| formula | space group | system | functional | remark | result | experiment |
|---|---|---|---|---|---|---|
| CaAu3Si | I4mm | - | PBEsol | - | electrical resistivity at 300 K 20.9 μΩ cm | - |
| YSc2GaN4 | Pm | on the lattice of YIn2GaN4 | LDA | - | theoretical electronic band gap 2.05 eV | - |
| CsZnAs | P-6m2 | - | PBEsol | - | θD from elastic constants 220.3 K | - |
| FeRu3Al4 | P4/mmm | on the lattice of FeNi3Al4 | PBEsol | - | density of states N(E) averaged over approximately EF ± 0.2 eV 0.731 states/eV per atom; degree of spin polarisation around EF -13.37 %; largest atomic spin magnetic moment 0.517 μ_B | - |
| Ti2Sn | P63/mmc | at 12 GPa | r2SCAN+SOC | - | V/N 16.7 Å^3/atom | Ti2Sn (P63/mmc) at ambient pressure: volume = 17.81 Å³/atom (diffraction) |
| half-Heusler lithium zinc phosphide | - | - | GW (G0W0 from PBE) | - | theoretical smallest direct gap 2.452 eV | - |
| baria | F-43m | - | PET-OMAD-S (machine-learned potential) | - | bulk modulus B0 50 GPa | BaO (NaCl type, Fm-3m): bulk modulus = 69 GPa |
| MgRh2PdB | P4/mmm | - | PBEsol | - | density of states N(E) averaged over approximately EF ± 0.2 eV 0.858 states/eV per atom; VRH shear modulus G 83.55 GPa; isotropic Young's modulus in the Voigt–Reuss–Hill (VRH) scheme 217.7 GPa; C11 378.0 GPa; C12 101.1 GPa; C13 87.99 GPa | - |
| B3 beryllium telluride | - | +1.2% biaxial strain in the (110) plane | vdW-DF3-opt1 | - | theoretical electronic band gap 1.85 eV | unstrained BeTe (zinc blende, F-43m): band gap = 2.8 eV (300 K, indirect, optical reflection) |
| Sc2CS | I-42d | - | r2SCAN | - | formation energy per atom -1.23 eV atom⁻¹ | - |
| Cu2InAuSn2 | P-4m2 | - | r2SCAN | - | density of states N(E) averaged over approximately EF ± 0.4 eV 0.310 states/eV per atom; largest normal-mode wavenumber at the simulation cell's Brillouin-zone center 188.6 cm^-1; energy relative to the composition-weighted average of CuInSn and CuAuSn in their P42/mmc forms -7.152 meV/atom | - |
| Ti4Bi2Sb5As | Amm2 | +2.4% biaxial strain in the (010) plane | LDA | - | V/N 21.4 Å^3/atom | - |
| Hf2N2S | P-3m1 | - | HSE06 | - | theoretical smallest direct gap 2.976 eV | - |
| Sn2Hg4Se5Te | P3m1 | - | r2SCAN | - | softest optical mode frequency at q = 0 (negative if unstable) 18.96 cm^-1 | - |
| Al2InBNP3 | Cm | - | MACE-MPA-0 (machine-learned potential) | - | bulk modulus B0 75 GPa | - |
| Rb3YI6 | R-3 | - | PBEsol | - | formation energy per atom -1.64 eV atom⁻¹ | - |
| Pd2Cu2InSn | I4mm | +0.8% biaxial strain in the (110) plane | r2SCAN | - | lattice parameter a 3.798 Å; lattice parameter c 13.94 Å; density ρ 9.473 g/cc; mean NN distance 2.650 Å; min. Pd–1NN distance 2.610 Å; first-shell Pd bond distance (max.) 2.862 Å | - |
| SrPb2O2I2 | C2/m | +2% biaxial strain in the (001) plane | r2SCAN+rVV10 | - | lattice parameter a 13.68 Å; b-axis lattice constant 4.184 Å; lattice parameter c 8.712 Å; density ρ 6.497 g/cc; mean NN distance 2.557 Å; min. I–1NN distance 3.247 Å | - |
| chalcopyrite copper indium disulfide | - | - | PBEsol | - | formation energy per atom -0.51 eV atom⁻¹ | formation enthalpy = -222 kJ/mol (give or take 0.034, from 902 to 1,110 K, by Knudsen-cell mass spectrometry) |
| LaCoAl4Ge2 | R-3m | - | SevenNet-l3i5 (machine-learned potential) | without LO-TO splitting | maximum zone-center phonon frequency (no LO-TO splitting) 305 cm^-1 | - |
| NiPdZn2As2 | P-4m2 | +1.5% uniaxial strain along [100] | HSE06 | - | density of states N(E) averaged over approximately EF ± 0.2 eV 0.216 states/eV per atom; E_strained − E_unstrained 0.902 meV/atom; uniaxial normal stress (compression negative) 1.315 GPa | - |
| Ga3P2As | P3m1 | -3% biaxial strain in the (0001) plane | PBEsol+D3(BJ) | - | E_strained − E_unstrained 23.73 meV/atom; avg. in-plane stress (+ = tension) -6.305 GPa | - |
| Sn3Sb2Se6 | P-31m | - | r2SCAN-L | - | formation energy per atom -0.27 eV atom⁻¹ | - |
| Hf2NbC3 | P-3m1 | +1.6% uniaxial strain along [0001] | AM05 | - | theoretical electronic band gap 0.00 eV | - |